Formula	Symmetry	Case	measured	Theory	Remark	Result
magnesium sulfide (MgS2)	P63/mmc	-	-	r2SCAN	without LO-TO splitting	highest zone-center phonon 520 cm⁻¹
GaN	P63/mmc	-	GaN (P63mc): volume 11.52 Å³/atom (diffraction)	r2SCAN	-	volume 11 Å³ per atom
ordered InAs0.75Sb0.25	Amm2	-3% (001) biaxial strain	-	PBEsol	-	energy relative to the unstrained cell 12.33 meV/atom; mean in-plane stress, positive in tension -2.268 GPa
Ni4GeSi3	R3	-2.4% biaxial strain in the (0001) plane	-	rVV10	-	density of states within about 0.2 eV of the Fermi level 0.383 states/eV per atom